{"formula": "NdLaBr4", "sg": "C2/m, monoclinic", "xc": "PBE+D3(BJ)", "atomic volume [Å³/atom]": 29}
{"formula": "ordered BaHf0.5Zr0.5S3", "sg": "P2_1/c, monoclinic", "xc": "DFT (PBEsol)", "atomic volume [Å³/atom]": 24}
{"formula": "Ga3Sb2P", "sg": "Imm2, orthorhombic", "xc": "r2SCAN+D3(BJ)", "atomic volume [Å³/atom]": 25}
{"formula": "siderite (FeCO3)", "sg": "R-3c, rhombohedral", "xc": "DFT (PBEsol)", "atomic volume [Å³/atom]": 9, "measured": "volume 9.77 Å³/atom (diffraction)"}
{"formula": "zinc-blende InP", "sg": "F-43m", "xc": "GFN1-xTB (tight binding)", "atomic volume [Å³/atom]": 27, "measured": "volume 25.03 Å³/atom (diffraction)"}
{"formula": "Au9Cd3SnPb2", "sg": "R3", "xc": "revPBE", "atomic volume [Å³/atom]": 23}
{"formula": "TiNbCN", "sg": "R3m", "xc": "PET-MAD-S 1.6 (machine-learned potential)", "atomic volume [Å³/atom]": 11}
{"formula": "ordered In0.75Ga0.25P0.25As0.5Sb0.25", "sg": "Pm, monoclinic", "xc": "DFT (PBEsol)", "atomic volume [Å³/atom]": 28}
{"formula": "InGa2B3N3P3", "sg": "P31m, trigonal", "xc": "DFT (PBE)", "atomic volume [Å³/atom]": 13}
{"formula": "Zr2Ti3MoN6", "sg": "Cm, monoclinic", "xc": "PET-OMat-S (machine-learned potential)", "atomic volume [Å³/atom]": 11}
{"formula": "InGaP2", "sg": "P3m1", "xc": "PET-MAD-S 1.6+D3(BJ) (machine-learned potential)", "atomic volume [Å³/atom]": 23}
{"formula": "Sn2CGe", "sg": "P3m1", "xc": "DFT (PBE)", "atomic volume [Å³/atom]": 23}